DFT results

SevenNet-0 (machine-learned potential) run on Pt2BeSi [Fm-3m] finished: ΔE_f = -0.55 eV per atom
GGA-PBEsol run on AuHgPbP₂ [Cm, #8], -2.4% uniaxial strain along [001] finished: volume = 21.8 Å³/atom
GGA-PBE run on Sn₃Ge₄Te₇ [C2/m, #12] finished: volume = 29.4 Å³/atom
GGA-PBE run on ZrSiC2 [P3m1] (remark: doubtful) finished: electron band mass = 0.78 m_0
HSE run on Pb4SeTe3 [R-3m], +3% uniaxial strain along [11-20] finished: computed direct gap E_g,dir = 1.126 eV
PET-OMat-S+D3(BJ) (machine-learned potential) run on SrGaGeH [P3m1, #156], +2% biaxial strain in the (10-10) plane finished: softest optical mode frequency at q = 0 (negative if unstable) = 115.6 1/cm
GGA-PBE run on AgCuGa [R3m, #160] finished: average band velocity magnitude at E_F = 10.32 10⁵ m/s
GGA-PBE run on HfZrTi₂O₈ [C2/m, #12], +1% biaxial strain in the (100) plane, other dimensions held finished: directionally averaged hole effective mass (harmonic mean) = 1.931 m_0
rSCAN run on CuAlTe₂ [R-3m, #166] finished: electronic density of states near the Fermi level (within about 0.2 eV) = 0.398 states/eV per atom, average band velocity magnitude at E_F = 5.730 10⁵ m/s
GW (G₀W₀@PBE) run on YF₃ [Pm-3m, #221] finished: computed bandgap = 10.74 eV
GGA-PBEsol run on HLuO₂ [Pa-3, #205], on the lattice of HInO2 finished: average distance from each atom to its closest neighbor = 1.454 angstrom, mean distance between the lutetium site and the 6 closest atoms = 2.197 angstrom
WC run on BeCd₂Te₃ [P3m1, #156] finished: computed bandgap = 1.06 eV
GGA-PBEsol run on Na₅InGe₂ [P2₁/m, #11], +1.6% uniaxial strain along [100] finished: lattice constant a = 5.850 angstrom, b lattice parameter = 9.277 angstrom, c = 8.249 angstrom, ρ_calc = 2.802 g/cc, average distance from each atom to its closest neighbor = 2.863 angstrom, shortest In–neighbor distance in the first coordination shell = 2.525 angstrom
SevenNet-0 (machine-learned potential) run on YRe2SiC [Cmcm] finished: volume = 15.8 Å³/atom
r²SCAN run on Sn4GeSi7 [Cm] finished: lattice constant a = 18.05 angstrom, b lattice parameter = 4.108 angstrom, c = 8.291 angstrom, ρ_calc = 4.139 g/cc, average distance from each atom to its closest neighbor = 2.461 angstrom, β (conventional cell) = 103.7 degrees
PET-OMat-S (machine-learned potential) run on Fe₂CoPdNi₄ [Pmmm, #47] finished: ΔE_f = -0.05 eV per atom
GGA-PBEsol run on DyNbS₄ [I-4m2, #119], at 3 GPa finished: volume = 21.9 Å³/atom
AM05 run on Pt3Pd3Sb2 [I-4m2] (remark: doubtful: it includes the strain energy of another functional's geometry) finished: ΔE_f = -0.33 eV per atom
DFT-LDA run on InGa₃N₄ [Amm2, #38], -1% biaxial strain in the (010) plane finished: computed direct gap E_g,dir = 0.731 eV; vs experiment: InGa3N4 (alloy, P63mc): band gap = 2.55 eV (film, 105 nm, 295 K, optical transmission)
rev-vdW-DF2 run on alpha-AuO₂F₆, at 8 GPa finished: computed bandgap = 0.00 eV
GGA-PBEsol run on half-Heusler ScPtSb [F-43m] finished: volume = 21.0 Å³/atom
GGA-PBE run on NaCaAsO₄ [Pnma, #62], +4.5% biaxial strain in the (001) plane finished: lattice constant a = 12.13 angstrom, b lattice parameter = 7.030 angstrom, c = 5.139 angstrom, ρ_calc = 3.062 g/cc, average distance from each atom to its closest neighbor = 1.923 angstrom, shortest O–neighbor distance in the first coordination shell = 1.704 angstrom; vs experiment: NaCaAsO4 (Pnma): a = 11.486, b = 6.662, c = 5.241 Å (173 K, diffraction, on the paper's own axes)
SevenNet-0 (machine-learned potential) run on LuNbO₄ [Cmmm, #65] finished: softest optical mode frequency at q = 0 (negative if unstable) = -105.6 1/cm
GGA-PBE run on Cu₂SiO₄ [I4₁/amd, #141], +2.4% biaxial strain in the (001) plane finished: lattice constant a = 5.521 angstrom, c = 10.28 angstrom, ρ_calc = 4.643 g/cc, average distance from each atom to its closest neighbor = 1.755 angstrom, shortest O–neighbor distance in the first coordination shell = 1.667 angstrom, maximum first-shell O–neighbour separation r_max = 1.667 angstrom